Calculated properties

crystal & symmetry & method & volume [Å³ per atom] & measured \\
\hline
AgCs & F-43m, cubic & GGA-PBE & 79.6 & - \\
ZnRu2Ti & Fm-3m, cubic & GGA-PBEsol & 13.6 & - \\
Bi2SrLi4 & R-3m, rhombohedral & r²SCAN & 24.6 & - \\
Cr2BaF7 & C2, monoclinic & r²SCAN & 13.4 & - \\
ReCr3Hf2 & P6_3/mmc, hexagonal & r²SCAN & 15.4 & - \\
ScAuRb2Cl6 & Fm-3m, cubic & r2SCAN+rVV10 & 27.3 & - \\
ordered Cs0.5K0.5CrTe2 & R-3m, rhombohedral & r²SCAN & 31.3 & - \\
SnMgBa & P4/nmm, tetragonal & r²SCAN & 33.2 & - \\
PtMn6Ge & I422, tetragonal & r²SCAN & 14.4 & - \\
W2Na2O7 & C2, monoclinic & r2SCAN+U & 13.7 & W2Na2O7 (Cmce): volume 14.36 Å³/atom (diffraction) \\
MnCo4P & R3m & r²SCAN & 11.4 & - \\
LiClO4 & Pnma, orthorhombic & r²SCAN & 11.8 & volume 12.05 Å³/atom (diffraction) \\
W4TaEuB4 & P4/m, tetragonal & r²SCAN & 12.4 & - \\
PbF2 & P-62c, hexagonal & GGA-PBE & 16.9 & PbF2 (Fm-3m): volume 17.38 Å³/atom (diffraction) \\
Eu2MgPBr3 & P-3m1 & r2SCAN+rVV10 & 30.2 & - \\
UBiYO6 & P3m1, trigonal & r2SCAN+rVV10 & 13.3 & - \\
VOF2 & P4mm, tetragonal & HSE06+D3 & 13.6 & - \\
AuPtF6 & C2/m, monoclinic & r²SCAN & 15.1 & - \\
Pd2BiO4 & I4_1/a, tetragonal & GGA-PBE & 12.9 & - \\
MoKO3 & Pm-3m, cubic & HSE & 11.8 & - \\
Ni3Ti3SiP2 & P-62m, hexagonal & r²SCAN & 12.5 & - \\
Hg8MnO & C2/m, monoclinic & r²SCAN & 24.2 & - \\
MoCrLi2O4 & Pmc2_1, orthorhombic & r²SCAN & 9.0 & - \\
Zn2Sc2C5N10 & P-1, triclinic & GGA-PBE & 12.8 & - \\